PET-OMat-S (machine-learned potential) gives LaCuZn2Al (space group Imm2) a volume of 19.3 Å³/atom.
DFT-HSE06 gives In3Al2PSb4 (space group R3m) a calculated smallest direct gap of 0.245 eV.
PET-OMat-S (machine-learned potential) gives In2AlP2As (space group I-4m2) a volume of 25.3 Å³/atom.
DFT-r2SCAN predicts that Sn2SiGe2 (space group R3m) (external pressure of 8 GPa) (remark: without LO-TO splitting) has a highest zone-center phonon of 413 cm-1.
r2SCAN+D3(BJ)-ATM predicts that YGaAl2N4 (yttrium gallium aluminum nitride) (space group Pmm2) (+3.6% [010] uniaxial strain) has a static dielectric constant of 10.9.
HISS gives IrCo2GeSi2 (space group P4mm) a calculated band gap of 0.00 eV.
rMS-RPBEl gives PdNiCuSi (space group I-4m2) a formation energy of -0.36 eV/atom.
rVV10 gives Sn2Ge2SeS2Te (space group Pm) a bulk modulus of 28 GPa.
In the lab, TiRu2Si (Fm-3m) shows a band gap of 0.24 eV (polycrystal). DFT-r2SCAN predicts that Heusler TiRu2Si (remark: doubtful: the gap is so narrow that the bands may be crossed or inverted) has a calculated band gap of 0.12 eV.
mBEEF gives LuRu3B (lutetium ruthenium boride) (space group Pm-3m) (lattice parameters set to HfRu3B values) a density of states within about 0.2 eV of the Fermi level of 1.111 states/eV per atom.
PET-OMat-S (machine-learned potential) predicts that Mn3CdN (manganese cadmium nitride) (space group Pm-3m) (lattice parameters set to Mn3ZnN values) (remark: without LO-TO splitting) has a highest zone-center phonon of 606 cm-1.
DFT-PBEsol predicts that In2Al4AsP3Sb2 (space group C2) has a shear modulus (Hill average) of 32.19 GPa, a Young's modulus (Hill average) of 83.03 GPa, a highest zone-centre vibration of the computed cell of 389.8 cm⁻¹, an energy of mixing from InAl2P2Sb and InAl2As2Sb in the Imm2 structure of 0.151 meV/atom, a Poisson's ratio (Hill average) of 0.290 and a Vickers hardness (empirical estimate) of 4.860 GPa.